First-principles data

Compound  Space group  Case  Functional  Remark  Result  measured
CuAu$_2$  C2/m, no. 12  -  BEEF-vdW  -  volume 16.6 Å³/atom  -
B4NP2Sb  P3m1  -  r2SCAN  -  density of states within about 0.2 eV of the Fermi level 0.109 states/eV per atom  -
MgLiKTe$_2$  P3m1, no. 156  -  vdW-DF3-opt2  -  elastic Debye temperature 215.2 K  -
NiPd$_2$  I4/mmm, no. 139  -  OFR2  -  net magnetic moment 0.51 μB/atom  -
SnThLi$_2$Se$_4$  P2/m, no. 10  -  r2SCAN  doubtful  mean electronic relative permittivity 7.743; long-wavelength refractive index (mean over directions) 2.783  -
L10 NiFe  P4/mmm  -3% uniaxial strain along [100]  TPSS  -  calculated band gap 0.00 eV  -
Mg2PtAg  P4/mmm  -  HISS+SOC  -  calculated band gap 0.00 eV  -
alpha-copper gallium oxide  -  (10$\bar{1}$0) biaxial strain, ε = +0.5%  evGW0@PBEsol  -  calculated band gap 2.29 eV  unstrained CuGaO2 (R-3m): band gap 2.55 eV (powder, optical absorption)
δ-AuSn  P63/mmc  +2.4% biaxial strain in the (0001) plane  PBEsol  doubtful  energy relative to the unstrained cell 12.33 meV/atom  -
CaLi$_4$N$_2$  I4$_1$/amd, no. 141  -  r2SCAN  -  mean electron effective mass 0.33 m_e  -
Sr2LaFeO6  Fm-3m  -  EV93  not the ground state  largest spin moment on one atom 2.495 μB  -
AlSiTe  R$\bar{3}$m, no. 166  +3% [1$\bar{1}$00]/[0001] shear strain  r2SCAN+rVV10  -  mean distance to the nearest neighbour 2.496 Å; shortest distance from Te to its first shell of neighbours 2.642 Å; longest distance from Te to its first shell of neighbours 2.648 Å  -
Zn5Cu4  I4/mmm  at 16 GPa  LDA  -  density of states within about 0.2 eV of the Fermi level 0.205 states/eV per atom  -
Mo$_3$NbW  R3m, no. 160  -  HSE06  -  calculated band gap 0.00 eV  -
BiY$_4$La$_4$Sb$_3$  I4mm, no. 107  -  HSE06  -  formation energy -1.02 eV/atom  -
Hf3Sn  Pm-3m  -  r2SCAN  -  resistivity times mean free path, ρλ (in the basal plane) 16.46 10⁻¹⁶ Ω m²; resistivity times mean free path, ρλ (along c) 16.29 10⁻¹⁶ Ω m²  -